| Crystal | Space group | System | Theory | Result | experiment |
|---|---|---|---|---|---|
| Ga<sub>3</sub>P<sub>2</sub>Sb(010) surface | Imm2, #44 | 12.2 Å thick | r²SCAN+rVV10 | theoretical direct gap E<sub>g</sub>,dir 0.965 eV | Ga3P2Sb (alloy, F-43m): band gap 1.65 eV (film) |
| WMoC(11-20) surface | P3m1, #156 | 7.6 Å thick | GGA-PBEsol | N(E) within ~0.2 eV of E<sub>F</sub> 0.725 states/eV per atom | - |